C18H10Cl2P2O4 (P21/c)
functional: TASK
density of states within about 0.4 eV of the Fermi level: 0.074 states/eV per atom

orthorhombic BaPdF<sub>5</sub> (No. 71)
functional: OFR2
density of states within about 0.2 eV of the Fermi level: 0.087 states/eV per atom

orthorhombic WMoIrCu (No. 25), [010] axis strained uniaxially by +2%
functional: r2SCAN
longest distance from Mo to its first shell of neighbours: 2.818 Å
mean transverse strain: -0.512 %

Ti2P2O9 (P21/c), +1.6% uniaxial strain along [010]
functional: r2SCAN
remark: doubtful
hole mass (harmonic mean over directions): 7.393 m_e

orthorhombic Mn<sub>5</sub>Co<sub>6</sub>Ge (No. 71), [001] axis strained uniaxially by -1%
functional: PBEsol
longest distance from Co to its first shell of neighbours: 2.452 Å
mean transverse strain: 0.277 %

rhombohedral PtNi<sub>2</sub>Ge<sub>4</sub> (No. 166), biaxially strained by -2.4% in the (0001) plane
functional: r2SCAN
strain normal to the (0001) plane: 1.533 %

In2Al5As6Sb (R3m)
functional: HSE06
calculated smallest direct gap: 0.359 eV

rhombohedral Mg<sub>3</sub>Ni<sub>2</sub>In<sub>2</sub> (No. 166)
functional: LDA
remark: doubtful: it includes the strain energy of another functional's geometry
energy of formation: -0.20 eV/atom

orthorhombic Ba<sub>2</sub>Ru<sub>2</sub>AsPF<sub>2</sub> (No. 74), shear strain of +1.5% between the [100] and [001] directions
functional: PET-OMAD-S (machine-learned potential)
energy relative to the unstrained cell: 0.545 meV/atom
shear stress: 0.587 GPa

tetragonal HfZrIr<sub>2</sub>Co<sub>2</sub>In<sub>2</sub> (No. 115), biaxially strained by -2.4% in the (001) plane
functional: HSE06
density of states within about 0.2 eV of the Fermi level: 0.251 states/eV per atom
spin polarisation near the Fermi level: 85.43 %
largest spin moment on one atom: 1.620 μB

rhombohedral Sc<sub>5</sub>SeS<sub>4</sub> (No. 166)
functional: LDA
volume: 17.0 Å³/atom

MgSn2Sb2 (Cmc21)
functional: PET-MAD-S 1.6 (machine-learned potential)
shear modulus (Hill average): 13.37 GPa
Young's modulus (Hill average): 35.50 GPa
Poisson's ratio (Hill average): 0.328
longitudinal speed of sound in a polycrystal: 3.002 km/s
transverse speed of sound in a polycrystal: 1.518 km/s
elastic Debye temperature: 165.0 K

trigonal silicon diselenide (No. 164), [11-20] axis strained uniaxially by -3%
functional: HSE06+D3
volume: 21.1 Å³/atom
experimental value: unstrained SiSe2 (Ibam): volume 28.25 Å³/atom (diffraction)

tetragonal FeCoPt<sub>2</sub> (No. 123), keeping the MoCoPt<sub>2</sub> lattice
functional: LDA
calculated band gap: 0.00 eV

Ti4Ni5Ga (P4/mmm)
functional: MS1
volume: 13.0 Å³/atom

orthorhombic carbon dioxide (No. 60), P = 4.5 GPa
functional: HSE06+D3
volume: 11.8 Å³/atom
experimental value: CO2 (Pa-3) at ambient pressure: volume 14.82 Å³/atom (150 K, diffraction)

Na2AgCuTe2 (P-6m2, hexagonal)
functional: r2SCAN
calculated smallest direct gap: 0.727 eV

Sn2GeTeSe3 (P1), P1 order with 46% unlike pairs
functional: r2SCAN
energy of formation: -0.25 eV/atom

tetragonal Hf<sub>2</sub>VIn (No. 123), biaxially strained by +1% in the (001) plane
functional: r2SCAN+rVV10
volume: 19.6 Å³/atom

trigonal Nb<sub>6</sub>C<sub>5</sub>As (No. 162)
functional: SevenNet-0 (machine-learned potential)
remark: without LO-TO splitting
top optical phonon: 652 cm-1

rhombohedral Ti<sub>3</sub>NbC<sub>2</sub>N<sub>2</sub> (No. 160)
functional: PBEsol
energy of formation: -1.31 eV/atom

Y2V2O7 (Fd-3m)
functional: r2SCAN
lattice constant a: 10.00 Å
density: 5.201 g/cm³
mean distance to the nearest neighbour: 1.993 Å
shortest distance from Y to its first shell of neighbours: 2.165 Å
longest distance from Y to its first shell of neighbours: 2.165 Å
experimental value: a = 10.014 Å (X-ray diffraction)

tetragonal UNi<sub>2</sub>Ge<sub>2</sub> (No. 139), ε<sub>biax</sub> = +3% in the (100) plane, all other strains zero
functional: HSE06
net moment: 0.00 μB/atom

tetragonal Ba<sub>3</sub>Sc<sub>2</sub>O<sub>7</sub> (No. 139)
functional: SCAN+rVV10
volume: 15.6 Å³/atom

tetragonal BaRu<sub>2</sub>BiP (No. 107)
functional: r2SCAN
elastic constant C33: 65.44 GPa
elastic constant C44: 30.13 GPa
Poisson's ratio (Hill average): 0.297
longitudinal speed of sound in a polycrystal: 3.717 km/s
transverse speed of sound in a polycrystal: 1.996 km/s
elastic Debye temperature: 232.5 K

trigonal Ca<sub>6</sub>SO<sub>2</sub>Br<sub>6</sub> (No. 162)
functional: SevenNet-l3i5+D3(BJ) (machine-learned potential)
shear modulus (Hill average): 10.07 GPa
Young's modulus (Hill average): 25.98 GPa
elastic constant C11: 61.25 GPa
elastic constant C12: 27.91 GPa
elastic constant C13: 6.67 GPa
elastic constant C33: 19.39 GPa

orthorhombic Ti<sub>2</sub>NbCoSi<sub>4</sub> (No. 47)
functional: r2SCAN
volume: 13.9 Å³/atom

rhombohedral La<sub>4</sub>Ti<sub>3</sub>O<sub>12</sub> (No. 148), biaxially strained by -3% in the (11-20) plane
functional: PBEsol
mean electron mass: 1.18 m_e

hexagonal Ta<sub>2</sub>SiC (No. 194)
functional: PET-OMAD-S (machine-learned potential)
lowest optical phonon at the zone centre (negative if imaginary): 79.38 cm⁻¹

monoclinic Co<sub>4</sub>Pd<sub>3</sub>Ni<sub>2</sub> (No. 12)
functional: LDA
net moment: 1.02 μB/atom

Ir4Ru5 (I4/mmm)
functional: PET-OMat-S (machine-learned potential)
elastic constant C44: 244.8 GPa
Poisson's ratio (Hill average): 0.240
longitudinal speed of sound in a polycrystal: 5.869 km/s
transverse speed of sound in a polycrystal: 3.432 km/s
elastic Debye temperature: 468.8 K

monoclinic Fe<sub>2</sub>Co<sub>2</sub>Pt<sub>5</sub>Au<sub>3</sub> (No. 8)
functional: PET-OMat-S (machine-learned potential)
bulk modulus: 182 GPa